LaCeBr6 (P-6) by DFT (PBE) -> lattice parameter a 8.191 Å, lattice constant c 4.410 Å
cubic Li2PdAl (F-43m) by DFT (PBEsol) -> lattice parameter a 6.035 Å [experiment: a = 6.033 Å (diffraction)]
ScTaO4 (I-4m2) by DFT (PBEsol) -> lattice parameter a 3.920 Å, lattice constant c 10.20 Å, calculated density 6.146 g cm⁻³, average nearest-neighbor distance ⟨dNN⟩ 1.988 Å, average distance between Sc and its 6 nearest neighbours 2.104 Å
triclinic ordered CuIn0.5Al0.5O2 (P-1), lead substitutional on aluminum, 1 in 4 by DFT (PBE) -> lattice parameter a 3.225 Å, b-axis lattice constant 5.595 Å, lattice constant c 6.077 Å, average nearest-neighbor distance at the 6-coordinate dopant site 2.442 Å, ΔV_atom/V_atom 6.559 %
rhombohedral K4ZnPAs (R3m) by DFT (PBEsol) -> lattice parameter a 5.615 Å, lattice constant c 26.27 Å, calculated density 2.276 g cm⁻³, average nearest-neighbor distance ⟨dNN⟩ 2.840 Å, shortest interatomic contact 2.195 Å
fcc Ir (Fm-3m) by DFT (PBEsol) -> lattice parameter a 3.833 Å [experiment: a = 3.839 Å (fcc, synthetic)]
rhombohedral Nb4C3 (R-3m), nitrogen substitutional on carbon (site 2 of 2), 1 in 12 by DFT (PBEsol) -> lattice parameter a 3.123 Å, lattice constant c 30.31 Å, average nearest-neighbor distance at the 6-coordinate dopant site 2.251 Å, ΔV_atom/V_atom -0.180 %
GeSi5 (C2/m), As substituting for Si (site 2 of 5), 1 in 30 by DFT (PBEsol) -> lattice parameter a 14.31 Å, b-axis lattice constant 3.865 Å, lattice constant c 9.213 Å, average nearest-neighbor distance at the 4-coordinate dopant site 2.442 Å, ΔV_atom/V_atom 0.179 %
double perovskite strontium nickel molybdate (I4/m) by DFT (PBEsol) -> lattice parameter a 5.496 Å, lattice constant c 7.880 Å [experiment: a = 5.547, c = 7.897 Å (295 K, neutron powder diffraction)]
γ-titanium monoaluminide, zirconium substitutional on titanium, 25% Zr by DFT (PBEsol) -> lattice parameter a 2.845 Å, lattice constant c 4.097 Å, average nearest-neighbor distance at the 12-coordinate dopant site 2.862 Å, ΔV_atom/V_atom 5.080 %
monoclinic Si7Ge6Sn (Cm), boron substitutional on silicon (site 6 of 7), 1 in 21 by DFT (PBE) -> lattice parameter a 6.888 Å, b-axis lattice constant 3.977 Å, lattice constant c 22.93 Å, average nearest-neighbor distance at the 4-coordinate dopant site 2.165 Å, ΔV_atom/V_atom -2.123 %
orthorhombic KSrCO3F (Amm2), bismuth substitutional on strontium, under +2% of biaxial strain in the (11-20) plane, 1 in 4 by DFT (PBE) -> lattice parameter a 4.862 Å, b-axis lattice constant 5.202 Å, lattice constant c 9.411 Å, average nearest-neighbor distance at the 8-coordinate dopant site 2.645 Å, ΔV_atom/V_atom -0.804 %
trigonal Al3P2As (P3m1), titanium substitutional on aluminum (next to 4 P), 1 in 12 by DFT (PBEsol) -> lattice parameter a 3.929 Å, lattice constant c 9.607 Å, average nearest-neighbor distance at the 4-coordinate dopant site 2.418 Å, ΔV_atom/V_atom 0.678 %
hexagonal ordered Ge1.5Si1.5N4 (P-6), sulfur substitutional on nitrogen (next to 3 Si), 1 in 16 by DFT (PBEsol) -> lattice parameter a 8.090 Å, lattice constant c 3.013 Å, average nearest-neighbor distance at the 3-coordinate dopant site 2.140 Å, ΔV_atom/V_atom 6.048 %
Si3C2Ge (P21), As substituting for C (site 1 of 2), 1 in 8 by DFT (PBE) -> lattice parameter a 3.382 Å, b-axis lattice constant 5.664 Å, lattice constant c 9.134 Å, average nearest-neighbor distance at the 4-coordinate dopant site 2.337 Å, ΔV_atom/V_atom 7.108 %
orthorhombic ordered Sn0.25Ge0.5Si0.25O2 (Imm2), antimony substitutional on germanium (site 1 of 2), 1 in 6 by r2SCAN meta-GGA -> lattice parameter a 6.312 Å, b-axis lattice constant 6.413 Å, lattice constant c 5.917 Å, average nearest-neighbor distance at the 6-coordinate dopant site 2.038 Å, ΔV_atom/V_atom 3.543 %
cubic AuMnSn (F-43m) by r2SCAN meta-GGA -> lattice parameter a 6.348 Å [experiment: a = 6.341 Å]
monoclinic Al6P4SbAs (Cm) by DFT (PBEsol) -> lattice parameter a 6.876 Å, b-axis lattice constant 11.91 Å, lattice constant c 6.875 Å, calculated density 3.017 g cm⁻³, average nearest-neighbor distance ⟨dNN⟩ 2.397 Å, conventional-cell β 109.4 degrees
ZrSnS2Se2, sheet by DFT (PBEsol) -> lattice parameter a 3.667 Å, b-axis lattice constant 6.538 Å, average nearest-neighbor distance ⟨dNN⟩ 2.568 Å, out-of-plane distance between the outermost atoms 3.097 Å, average distance between Se and its 3 nearest neighbours 2.708 Å
tetragonal carborundum (I-4m2), bismuth substitutional on silicon, under +0.5% of biaxial strain in the (001) plane, 1 in 16 by DFT (PBE) -> lattice parameter a 3.112 Å, lattice constant c 4.480 Å, average nearest-neighbor distance at the 4-coordinate dopant site 2.168 Å, ΔV_atom/V_atom 2.268 %
tetragonal YInN2 (P4/mmm) by DFT (PBE) -> lattice parameter a 3.411 Å, lattice constant c 4.825 Å
trigonal ordered MoS0.75Se1.25 (P3m1) by r2SCAN+D3(BJ) -> lattice parameter a 3.251 Å, lattice constant c 25.50 Å
AlN (Fm-3m), O substituting for N, 1 in 16 by DFT (PBEsol) -> lattice parameter a 4.076 Å, average nearest-neighbor distance at the 6-coordinate dopant site 2.095 Å, ΔV_atom/V_atom 2.013 %
SrCu2Sb2 (Cmme), Mn substituting for Cu (4-fold site), 1 in 12 by DFT (PBEsol) -> lattice parameter a 6.394 Å, b-axis lattice constant 6.436 Å, lattice constant c 10.67 Å, average nearest-neighbor distance at the 4-coordinate dopant site 2.650 Å, ΔV_atom/V_atom 0.490 %
cubic AgCdSb (F-43m), sulfur substitutional on antimony, 1 in 8 by DFT (PBE) -> lattice parameter a 6.656 Å, average nearest-neighbor distance at the 4-coordinate dopant site 2.815 Å, ΔV_atom/V_atom -1.227 %
hexagonal WVS4 (P-6m2), indium substitutional on tungsten, 1 in 4 by PBE+D3(BJ) -> lattice parameter a 3.222 Å, lattice constant c 11.75 Å, average nearest-neighbor distance at the 6-coordinate dopant site 2.548 Å, ΔV_atom/V_atom 4.007 %
dibasic lead sulfate (Pb3SO6) (P21/m) by rev-vdW-DF2 -> lattice parameter a 7.174 Å, b-axis lattice constant 5.812 Å, lattice constant c 8.139 Å, calculated density 7.530 g cm⁻³, average nearest-neighbor distance ⟨dNN⟩ 1.879 Å, conventional-cell β 103.0 degrees [experiment: a = 7.168, b = 5.771, c = 8.036 Å (diffraction, on the paper's own axes), density 7.7 g/cm³ (α, measured density)]
CoFe, (010) film, about 10 Å thick ({110} on the underlying cubic axes) by DFT (PBE) -> lattice parameter a 2.825 Å, b-axis lattice constant 3.997 Å, average nearest-neighbor distance ⟨dNN⟩ 2.423 Å, out-of-plane distance between the outermost atoms 8.200 Å
quartz-type germanium oxide by DFT-LDA -> lattice parameter a 4.889 Å, lattice constant c 5.627 Å, calculated density 4.475 g cm⁻³ [experiment: a = 4.987, c = 5.652 Å (alpha-quartz type, 300 K, diffraction), density 4.228 g/cm³ (α-quartz type, 298 K)]
indium(III) nitride, carbon substitutional on nitrogen, 25% C by DFT (PBE) -> lattice parameter a 3.577 Å, lattice constant c 5.920 Å, average nearest-neighbor distance at the 4-coordinate dopant site 2.233 Å, ΔV_atom/V_atom 1.891 %
orthorhombic ordered Hf0.5Ti0.5O2 (Pmc21), niobium substitutional on titanium, 1 in 4 by DFT (PBEsol) -> lattice parameter a 3.903 Å, b-axis lattice constant 9.283 Å, lattice constant c 6.225 Å, average nearest-neighbor distance at the 5-coordinate dopant site 1.942 Å, ΔV_atom/V_atom 2.782 %
monoclinic In5NP2As2 (Cm) by r2SCAN meta-GGA -> lattice parameter a 7.120 Å, b-axis lattice constant 4.111 Å, lattice constant c 17.02 Å